DFT results

Formula & Space group & System & measured & Theory & Remark & Volume [Å³/atom] \\
\hline
Sn2SrPbO6 & Fm-3m & - & - & GGA-PBE & - & 13.9 \\
Cd2SeTe & P4/mmm & - & - & GGA-PBEsol & - & 24.6 \\
TiZrSr2O6 & I4/m & -2.25% uniaxial strain along [110] & - & GGA-PBEsol & - & 12.6 \\
PbSiCSn & R3m & - & - & DFT-LDA & - & 20.1 \\
Cu5Mo & R-3c & - & - & GGA-PBE & - & 12.7 \\
AuLiCl2 & R-3m & at 9 GPa & - & MACE-MPA-0 (machine-learned potential) & - & 16.8 \\
AlScYN3 & C2/c & - & - & GGA-PBEsol & - & 11.5 \\
Cd3SeTe2 & P3m1 & at 6 GPa & - & PBEsol+D3(BJ) & - & 27.9 \\
MgO2 & R-3m & - & - & GGA-PBE & - & 10.3 \\
2H-SiC & P63mc & -2% biaxial strain in the (0001) plane & unstrained SiC (P63mc): volume 10.34 Å³/atom (diffraction) & GGA-PBEsol & - & 10.0 \\
GeSiO4 & Cc & - & - & BLYP & - & 15.4 \\
AuK5CSe & R3m & - & - & GGA-PBE & doubtful & 40.7 \\
ZnBeO2 & P3m1 & +1.5% biaxial strain in the (0001) plane & - & PET-MAD-S 1.6 (machine-learned potential) & - & 9.4 \\
SnGeTe2 & R3m & -2% biaxial strain in the (0001) plane & - & PET-MAD-S 1.6 (machine-learned potential) & - & 30.1 \\
BN & Fmm2 & +2.4% uniaxial strain along [100] & unstrained BN (F-43m): volume 5.91 Å³/atom (diffraction) & rev-vdW-DF2 & - & 9.1 \\
K2Na2OI2 & I4/mmm & - & - & r²SCAN+rVV10 & - & 30.0 \\
Ti2SrBaO6 & Cm & +1.5% biaxial strain in the (001) plane & - & r²SCAN & - & 12.7 \\
W2Mo2S5Se3 & P3m1 & +2.4% biaxial strain in the (0001) plane & - & r²SCAN+D3(BJ) & - & 19.6 \\
trigonal Se & P3121 & - & volume 26.10 Å³/atom (diffraction) & r²SCAN+rVV10 & - & 26.9 \\
HfVMn & Imma & - & - & GGA-PBEsol & - & 14.6 \\
Sn3ZrS8 & R-3m & +3% biaxial strain in the (0001) plane & - & GGA-PBEsol & - & 24.1 \\
spinel Cr2MgO4 & - & -0.8% uniaxial strain along [111] & unstrained Cr2MgO4 (Fd-3m): volume 10.33 Å³/atom (diffraction) & GGA-PBEsol & not the ground state & 10.3 \\
AlIn7As8 & P-42m & - & - & r²SCAN & - & 27.7 \\
BiSbS3 & C2 & +3.6% biaxial strain in the (100) plane & - & CHGNet 0.3.0 (machine-learned potential) & doubtful: it relaxed to a cell whose proportions differ from the given one's by over 8% & 26.8 \\
Ga4NPAs2 & R3m & - & - & GFN1-xTB (tight binding) & - & 20.9 \\
Fe3Ni3O8 & Imm2 & +1.6% uniaxial strain along [001] & - & MACE-MPA-0 (machine-learned potential) & - & 11.0 \\
NiRuSi2 & P21 & +2% uniaxial strain along [010] & - & r²SCAN & - & 12.1 \\
CoRhRuTa & Pmmm & at 7.5 GPa & - & vdW-DF-cx & - & 13.3 \\
fcc Ir & - & at 3 GPa & Ir (Fm-3m) at ambient pressure: volume 14.15 Å³/atom (diffraction) & MEAM (force field) & - & 14.0 \\
Sn2Ge2SSe3 & Pm & - & - & r²SCAN+rVV10 & - & 24.8 \\
TaZrPb2O6 & P4/mmm & -2.25% biaxial strain in the (001) plane & - & WC & - & 13.4 \\
Al4InAs4Sb & Imm2 & +1.2% uniaxial strain along [100] & - & MACE-MPA-0 (machine-learned potential) & - & 25.8 \\